- Pd3InSn2 (P6/mmm, no. 191), P6/mmm ordering, 30% unlike pairs: BLYP DOS near EF (about ±0.4 eV) 0.461 states/eV per atom
- Mn2Co4SiGe (P4/mmm, no. 123), biaxial ε∥ = -1%, (001) plane: r2SCAN DOS near EF (about ±0.2 eV) 0.285 states/eV per atom, electron spin polarization in an energy window around EF 93.38 %, largest local spin magnetic moment μ_spin 3.283 μ_B, E_strain 2.115 meV atom⁻¹, average in-plane normal stress (+ tensile, − compressive) -3.160 GPa
- TiZnCd2 (P4/mmm): optB86b-vdW V/N 18.0 Å^3/atom
- Fe2Pt2Pd5 (C2/m), no spin: OFR2 DOS near EF (about ±0.4 eV) 1.815 states/eV per atom
- Hf2TaS2Se4 (P3m1, no. 156), uniaxially strained by +1.6% along [0001], zero transverse strain: vdW-DF-C09 DOS near EF (about ±0.2 eV) 0.305 states/eV per atom
- Cs2CaMn2Te4 (C2/m, no. 12), biaxial ε∥ = +0.8%, (010) plane: PBEsol net magnetization 0.00 μB/atom
- LaHfPO6 (P312), on the lattice of LaHfSbO6: r2SCAN B0 86 GPa
- RuCo4Ni3 (Pmmm, no. 47): PBEsol+DMFT largest paramagnetic-state d-shell local moment at long times 0.939 μ_B, maximum equal-time d-shell moment 1.656 μ_B, quasiparticle mass enhancement 1/Z 2.152
- Ni2Cu3Ag3Al2 (Pm): MACE-MPA-0 (machine-learned potential) V/N 14.3 Å^3/atom
- Mn2Fe3Zn4 (P-3m1, no. 164), under 12 GPa pressure: rVV10 net magnetization 1.25 μB/atom
- FeN (I4/mmm): r2SCAN B0 197 GPa [experiment: FeN (P63/mmc): bulk modulus 198 GPa (synchrotron powder XRD in a diamond anvil cell)]
- AlB2 (P6/mmm, no. 191), ε_[1-100] = +1%, uniaxial: r2SCAN+D3(BJ)-ATM DOS near EF (about ±0.2 eV) 0.115 states/eV per atom, E_strain 1.591 meV atom⁻¹, stress along the uniaxial loading direction (positive for tension) 5.968 GPa
- Co6Fe3Al2In (Immm, no. 71), ε_[100] = -0.75%, uniaxial: r2SCAN V/N 11.9 Å^3/atom
- Cu3AsS3Se (Cm, no. 8), biaxial ε∥ = -2.25%, (010) plane: PBEsol V/N 18.3 Å^3/atom
- CsAuHgS2 (Cmme, no. 67): DD-RSH-CAM calculated minimum direct energy gap 3.299 eV
- LiVPtCd (F-43m, no. 216): LDA formation energy per atom -0.23 eV atom⁻¹